Simulation summary

Ag(C<sub>6</sub>H<sub>6</sub>N<sub>4</sub>)(PF<sub>6</sub>) in P-1, triclinic was studied in r²SCAN+SOC, where its valence-band spin splitting equals 0.00 meV, its VB spin-splitting coefficient α equals 0.00 eV Å, its spin-orbit-induced spin splitting in the conduction band equals 0.00 meV and its CB spin-splitting coefficient α equals 0.00 eV Å.
NbMnRh₁₄ in P4/mmm was studied in DFT-r2SCAN, where its maximum local spin magnetic moment μ<sub>spin</sub> within a sphere equals 3.79 Bohr magnetons.
Within GW (G0W0 from r²SCAN), Ca2V2O7 in C2/m is found to have a calculated smallest direct gap of 5.76 eV, a VBM quasiparticle weight Z of 0.74 and a Z factor at the conduction band edge of 0.75. Experiment gives Ca2V2O7 (P-1) a band gap of 2.67 eV (powder, UV-visible absorption edge).
Co<sub>2</sub>InSnO<sub>6</sub> in R3, rhombohedral was studied in r²SCAN+U, where its Curie temp. equals 65 K, its molecular-field ordering temperature equals 80 K, its T<sub>CW</sub> equals 80 K, its energy span of the magnon dispersion equals 27 meV, its spin-wave stiffness coefficient equals 82 meV Å² and its exchange stiffness constant equals 0.90 pJ/m.
Within DFT-r2SCAN, SrNiRuGe<sub>2</sub> in I-4m2, tetragonal (remark: metallic, and in good metals electrons carry most of the heat) is found to have a κ<sub>e</sub> (Wiedemann–Franz, 300 K) of 37 W m-1 K-1, a Pugh ratio (K/G) of 1.49, a P-wave velocity V<sub>P</sub> of 4.68 km/s, a transverse wave speed c<sub>T</sub> of 2.79 km/s, an average acoustic velocity of 3.09 km/s, a Debye temperature of 347 K and a glass limit of κ<sub>lat</sub> of 0.81 W m-1 K-1.
BaZn(BO<sub>3</sub>)F in P-6, hexagonal was studied in DFT-r2SCAN, where its EFG tensor eigenvalue V<sub>zz</sub> for O equals 5.80 ×10²¹ V/m², its η<sub>Q</sub>(O) equals 0.55, its absolute value of the nuclear quadrupole coupling constant of oxygen equals 3.59 MHz, its highest pure quadrupole resonance frequency of oxygen equals 1.02 MHz, its EFG tensor eigenvalue V<sub>zz</sub> for F equals 4.55 ×10²¹ V/m² and its η<sub>Q</sub>(F) equals 0.00.
Within DFT-r2SCAN, Ag8Ga3 in C2/m is found to have an Im ε<sub>inter</sub> at ħω = 0.5 eV of 92, an Im ε<sub>inter</sub> at ħω = 0.75 eV of 47, an Im ε<sub>inter</sub> at ħω = 1 eV of 29, an Im ε<sub>inter</sub> at ħω = 1.25 eV of 20, an Im ε<sub>inter</sub> at ħω = 1.5 eV of 17 and an Im ε<sub>inter</sub> at ħω = 2 eV of 13.
RbAg₂IrCl₆ in R-3 was studied in r²SCAN+rVV10, where its basal-plane hole effective mass equals 2.4 m₀ and its hole effective mass along the c axis equals 29 m₀.
Ag<sub>2</sub>PtF<sub>6</sub> in R-3, rhombohedral was studied in r²SCAN+rVV10, where its Pugh ratio (K/G) equals 6.47, its P-wave velocity V<sub>P</sub> equals 2.69 km/s, its transverse wave speed c<sub>T</sub> equals 0.96 km/s, its average acoustic velocity equals 1.10 km/s, its Debye temperature equals 137 K and its glass limit of κ<sub>lat</sub> equals 0.45 W m-1 K-1.
Ca2Ni3CuGe4 in P-4m2 was studied in DFT-r2SCAN, where its E<sub>form</sub> equals -0.49 eV per atom.
Within DFT-r2SCAN, YAg2SnS4 in I-4m2 is found to have a R(450 nm) of 31 %, a R(550 nm) of 24 %, a R(633 nm) of 23 % and a R(650 nm) of 21 %.
ScPdPtAg in Pmmm was studied in DFT-r2SCAN, where its second-order elastic constant C<sub>11</sub> equals 233 GPa, its second-order elastic constant C<sub>12</sub> equals 142 GPa, its second-order elastic constant C<sub>13</sub> equals 115 GPa, its second-order elastic constant C<sub>22</sub> equals 229 GPa, its second-order elastic constant C<sub>23</sub> equals 113 GPa and its second-order elastic constant C<sub>33</sub> equals 217 GPa.
MgB<sub>4</sub>O<sub>7</sub> in Cmcm, orthorhombic was studied in DFT-r2SCAN, where its energy above the hull (EAH) equals 21 meV atom⁻¹, its cohesive energy of the solid equals 6.54 eV per atom and its calculated density equals 3.29 g/cm³.
Within r²SCAN+U, La₂FeSnO₆ in R-3 is found to have a basal-plane hole effective mass of 14 m₀ and a hole effective mass along the c axis of 12 m₀.
Within DFT-r2SCAN, TiW7 in R-3m is found to have an Im ε<sub>inter</sub> at ħω = 0.5 eV of 71, an Im ε<sub>inter</sub> at ħω = 0.75 eV of 41, an Im ε<sub>inter</sub> at ħω = 1 eV of 33, an Im ε<sub>inter</sub> at ħω = 1.25 eV of 35, an Im ε<sub>inter</sub> at ħω = 1.5 eV of 35 and an Im ε<sub>inter</sub> at ħω = 2 eV of 24.
Rb2Ac2PaSe6 in C2/m was studied in r²SCAN+rVV10, where its E<sub>form</sub> equals -1.94 eV per atom.
CuAg<sub>8</sub>Ga<sub>2</sub> in C2/m, monoclinic was studied in DFT-r2SCAN, where its g(E<sub>F</sub>) equals 0.27 per eV per atom.
Within r²SCAN+rVV10 shifted to the HSE06 gap, C<sub>28</sub>H<sub>20</sub>CoN<sub>8</sub>O<sub>12</sub> in C2, monoclinic is found to have a calculated E<sub>onset</sub> − E<sub>g</sub> of 0.08 eV, a direct absorption edge (α = 10 μm⁻¹) of 5.39 eV, an α at 589 nm (direct transitions only) of 0.00 per μm and a limiting efficiency of a 0.5-micrometre-thick solar cell based on the direct absorption spectrum of 4.3 %.
Within DFT-r2SCAN, Ti<sub>4</sub>CoNi in P4/mmm, tetragonal is found to have a Ti-3d N(E<sub>F</sub>) per eV per Ti atom of 0.71, a Co-3d N(E<sub>F</sub>) per eV per Co atom of 0.32 and a Ni-3d N(E<sub>F</sub>) per eV per Ni atom of 0.46.
Within DFT-r2SCAN, YPt<sub>9</sub>In<sub>2</sub> in P4/mmm, tetragonal is found to have a plasma frequency of 3.88 eV, a Fermi velocity v<sub>F</sub> (rms) of 3.53 ×10⁵ m/s, a resistivity–mean free path product (ρλ) of 13.0 ×10⁻¹⁶ Ω m², a smallest intraband plasma frequency of 3.36 eV, a max. plasma freq. of 4.11 eV and a ρλ product along the best axis of 11.7 ×10⁻¹⁶ Ω m².
Pd<sub>3</sub>Pt<sub>4</sub>In in I4/mmm, tetragonal was studied in DFT-r2SCAN, where its spontaneous magnetization equals 0.071 T and its electron spin polarisation at ε<sub>F</sub> equals -13 %.
Within DFT-r2SCAN, Pd<sub>5</sub>Ga<sub>2</sub>Al in Pbam, orthorhombic is found to have a n(Al 3p) per atom summed over filled states of 2.1 and a band center ε_3p − E<sub>F</sub> of occupied Al states of -4.15 eV.
CaCuSi<sub>2</sub> in P2<sub>1</sub>/m, monoclinic was studied in DFT-r2SCAN (remark: metallic, and in good metals electrons carry most of the heat), where its Pugh ratio (K/G) equals 1.45, its P-wave velocity V<sub>P</sub> equals 6.58 km/s, its transverse wave speed c<sub>T</sub> equals 3.94 km/s, its average acoustic velocity equals 4.36 km/s, its Debye temperature equals 499 K and its glass limit of κ<sub>lat</sub> equals 1.2 W m-1 K-1.
Within DFT-r2SCAN, Ti<sub>6</sub>RhAl<sub>2</sub> in P-62m, hexagonal is found to have a g(E<sub>F</sub>) of 0.90 per eV per atom.